{"formula": "Li3Ag5", "sg": "P3m1", "xc": "DFT-PBEsol", "formation energy [eV/atom]": -0.1}
{"formula": "CuFe", "sg": "R-3m", "xc": "DFT-PBEsol", "formation energy [eV/atom]": 0.2, "observed": "CuFe (alloy, Fm-3m): formation enthalpy 25.99 kJ/mol, or 0.1347 eV/atom (DSC heat of decomposition into Fe and Cu)"}
{"formula": "Ga4TeSe2S", "sg": "P3m1", "xc": "SevenNet-l3i5+D3(BJ) (machine-learned potential)", "formation energy [eV/atom]": -0.5}
{"formula": "Cd2 I1 Sb1", "sg": "P4/mmm, no. 123", "xc": "DFT-PBE", "formation energy [eV/atom]": -0.1}
{"formula": "Ba2LaTaO6", "sg": "R-3", "xc": "PW91", "formation energy [eV/atom]": -3.3}
{"formula": "As1 Ga7 P6", "sg": "Cm, no. 8", "xc": "DFT-PBE", "remark": "doubtful: it includes the strain energy of another functional's geometry", "formation energy [eV/atom]": -0.4}
{"formula": "Co1 Cu1", "sg": "P-6m2, no. 187", "xc": "DFT-PBEsol", "remark": "doubtful: it includes the strain energy of another functional's geometry", "formation energy [eV/atom]": 0.2}
{"formula": "K2Ni2Ta4O13", "sg": "C2/m", "xc": "PBE+U", "formation energy [eV/atom]": -2.8}
{"formula": "Hf1 Mo2 N3", "sg": "P-3m1, no. 164", "xc": "DFT-PBEsol", "formation energy [eV/atom]": -0.9}
{"formula": "C1 Cr3 N3 Zr1", "sg": "P3m1, no. 156", "xc": "DFT-PBE", "remark": "doubtful: it includes the strain energy of another functional's geometry", "formation energy [eV/atom]": -0.4}
{"formula": "Au1 Cu1 Sb1", "sg": "P4/nmm, no. 129", "xc": "DFT-r2SCAN", "remark": "doubtful: it includes the strain energy of another functional's geometry", "formation energy [eV/atom]": 0.2}
{"formula": "Al9 Co3 Nd2", "sg": "Cmcm, no. 63", "xc": "DFT-PBE", "formation energy [eV/atom]": -0.5}
{"formula": "In2AlPSb2", "sg": "I-4m2", "xc": "DFT-PBE", "remark": "doubtful: it includes the strain energy of another functional's geometry", "formation energy [eV/atom]": -0.2}
{"formula": "Hg6 Pb1 Te7", "sg": "R3m, no. 160", "xc": "PBE+D3", "formation energy [eV/atom]": -0.1}
{"formula": "F4 K2 Pd1", "sg": "I4/mmm, no. 139", "xc": "DFT (LDA)", "remark": "doubtful: it includes the strain energy of another functional's geometry", "formation energy [eV/atom]": -2.2}
{"formula": "Co4 Ho1 Pb6", "sg": "I-42m, no. 121", "xc": "DFT-PBE", "formation energy [eV/atom]": 0.1}
{"formula": "Co1 F6 Na1 Ni1", "sg": "P42nm, no. 102", "xc": "PBE+U", "formation energy [eV/atom]": -2.4}
{"formula": "C1 Cd3 Sc1", "sg": "Pm-3m, no. 221", "xc": "DFT-PBE", "formation energy [eV/atom]": 0.7}
{"formula": "Mo2S2SeTe", "sg": "P3m1", "xc": "DFT-PBE", "remark": "doubtful: it includes the strain energy of another functional's geometry", "formation energy [eV/atom]": -0.6}
{"formula": "I1 Pb1 Sc1 Se2", "sg": "I-4m2, no. 119", "xc": "DFT-PBEsol", "formation energy [eV/atom]": -0.9}
{"formula": "SiSn", "sg": "P63/mmc", "xc": "SCAN", "remark": "doubtful: it includes the strain energy of another functional's geometry", "formation energy [eV/atom]": 0.5}
{"formula": "O4 Si1 Zr1", "sg": "P2, no. 3", "xc": "SevenNet-l3i5+D3(BJ) (machine-learned potential)", "formation energy [eV/atom]": -2.9, "observed": "O4 Si1 Zr1 (phase not stated): formation enthalpy -2033.4 kJ/mol, or -3.5125 eV/atom (298 K)"}
{"formula": "Al5 Co2 Pt3", "sg": "Cmmm, no. 65", "xc": "PET-OMat-S (machine-learned potential)", "formation energy [eV/atom]": -0.8}
{"formula": "I1 O4 P1 Y4", "sg": "C2/m, no. 12", "xc": "MACE-MPA-0 (machine-learned potential)", "formation energy [eV/atom]": -2.9}